Simulation summary

1. Ca4HgPb2 in R-3m, No. 166: SevenNet-l3i5 (machine-learned potential) E_f -0.56 eV atom⁻¹
2. MgIr2N6 in Cmmm, No. 65: DFT (r2SCAN) mass density 7.977 g cm⁻³, ⟨dNN⟩ 1.914 Å, a 6.575 Å, b lattice parameter 6.707 Å, c 9.304 Å, mean bond length between the N site and its 3 nearest neighbours 2.030 Å
3. Na4Y2ScInS8 in C2/m, No. 12: DFT (PBEsol) median optical excitation energy 5.454 eV
4. CoRh in P4/nmm, No. 129: DFT (LDA) elastic stiffness coefficient c13 208.3 GPa, elastic stiffness coefficient c33 388.9 GPa, elastic stiffness coefficient c44 196.5 GPa, maximum local spin moment 1.446 μ_B, MAE (positive for easy axis) -0.067 meV atom⁻¹, magnetocrystalline anisotropy constant K (K > 0 for an easy axis) -0.919 MJ/m³
5. Co2PdSi2 in P4/mbm, No. 127: DFT (PBEsol) average volume per atom 11.5 A^3/atom
6. FeIr2Zn in P4/mmm: PBEsol+DMFT (remark: not the ground state) largest long-lived d-shell local moment in the paramagnetic state 1.243 μ_B, largest instantaneous d-shell moment m_inst 2.123 μ_B, quasiparticle mass enhancement 2.290
7. MgHg3S2Se2 in Fmm2: DFT (r2SCAN) hole effective mass (harmonic mean over directions) 0.181 m0
8. ReNi7 in Fm-3m: DFT (PBEsol) density of electronic states g(E) within roughly 0.2 eV on either side of the Fermi level 1.555 states/eV per atom, DOS spin polarization near EF -23.27 %, Voigt–Reuss–Hill shear modulus 103.6 GPa, aggregate Young's modulus Y (VRH) 273.5 GPa, elastic stiffness coefficient c11 335.9 GPa, elastic stiffness coefficient c12 212.9 GPa
9. Pd2CuGe in Pmmn: DFT (r2SCAN) E_f -0.30 eV atom⁻¹
10. C2H6Hg in P2_1/c, No. 14: HSE06+D3(BJ) average volume per atom 11.0 A^3/atom
11. Zr2S3Se in Fmm2, No. 42, at a pressure of 12 GPa: r2SCAN+D3(BJ) density of electronic states g(E) within roughly 0.2 eV on either side of the Fermi level 0.370 states/eV per atom
12. C20H20F6O4PS12 in P-1, No. 2, at a pressure of 1.5 GPa: r2SCAN+D3(BJ) longest P–X distance (X = first-shell neighbor) 1.624 Å, ΔV/V -7.999 %
13. Sc3IrO6 in R-3, No. 148, -1% (0001) biaxial strain: SevenNet-l3i5 (machine-learned potential) E_strain 1.488 meV atom⁻¹, ⟨σ∥⟩ (tension positive) -1.978 GPa
14. LuCoGa5 in P4/mmm, No. 123, uniaxially strained by -1.6% along [110]: DFT (r2SCAN) average volume per atom 16.3 A^3/atom
15. C4H4N8O2 in P2_1/c, No. 14, uniaxially strained by +1.2% along [001]: HSE06+D3 average volume per atom 10.1 A^3/atom; vs measured: unstrained C4H4N8O2 (P21/c): volume = 10.03 Å³/atom (153 K, diffraction)
16. Rh2Ni7 in Fmmm, No. 69: DFT (r2SCAN) E_f 0.01 eV atom⁻¹
17. MgBe2Zn2S5 in R3m, No. 160, R3m configuration, 20% heteroatomic pairs: hybrid DFT (HSE06) a 3.695 Å, c 45.97 Å, mass density 3.055 g cm⁻³, ⟨dNN⟩ 2.218 Å
18. UBi2O6 in P-3m1, No. 164: DFT (r2SCAN) static εr 46.1
19. CO2 in Pa-3, No. 205: r2SCAN+D3(BJ) compression modulus 13 GPa; vs measured: bulk modulus = 6.1 GPa (I)
20. CrSBr in C2/m, No. 12: TPSSh maximum local spin moment 3.054 μ_B; vs measured: CrSBr (orthorhombic FeOCl-type, Pmmn): ordered moment = 3.09 μB (for Cr, 1.8 K, neutron powder diffraction)
21. cubic SrTiO3, +1.5% shear deformation between [001] and [110]: PET-OMAD-S+D3(BJ) (machine-learned potential) E_strain 0.947 meV atom⁻¹, shear stress 1.738 GPa
22. CsZn2I5 in C2: DFT (PBEsol) electron effective mass 0.32 m0
23. BaZn2As2 in P-3m1, No. 164, -2% (0001) biaxial strain: hybrid DFT (HSE06) E_onset (α = 10 μm⁻¹) 1.771 eV, R at 589 nm 39.53 %, 589 nm refractive index 4.078, k (589 nm) 1.091, 193 nm refractive index 1.294, k (193 nm) 2.426
24. V4WC4N in R-3m, No. 166: DFT (r2SCAN) E_f -0.55 eV atom⁻¹
25. Th2NiSnN2As2 in P-4m2: MACE-MPA-0 (machine-learned potential) E_f -0.97 eV atom⁻¹
26. C16H12Se2 in P2_1, No. 4: r2SCAN+D3(BJ) calculated lowest direct band-gap energy E_dir 2.607 eV
27. InSc3N4 in R3m, No. 160, +3.6% (0001) biaxial strain: DFT (PBEsol) average volume per atom 15.1 A^3/atom
28. HfZrCdC in Amm2: DFT (r2SCAN) a 4.640 Å, b lattice parameter 3.292 Å, c 18.22 Å, mass density 9.406 g cm⁻³, ⟨dNN⟩ 2.396 Å, shortest bond length from Zr to its first coordination sphere 2.244 Å
29. Mn2Co3PtNi2 in Pmm2, No. 25: DFT (PBEsol) wavenumber of the lowest-lying optical phonon at the Brillouin zone centre (negative if imaginary) 133.3 cm⁻¹
30. Mn5Ge2 in C2/c, No. 15: DFT (PBEsol) (remark: doubtful) average volume per atom 11.7 A^3/atom
31. MgZnHg4S6 in Cm, on the lattice of MgZnHg4Se6: WC calculated lowest direct band-gap energy E_dir 0.262 eV
32. AlGaN2 in P3m1, No. 156, P3m1 configuration, 12% heteroatomic pairs: DFT (r2SCAN) E_f -1.18 eV atom⁻¹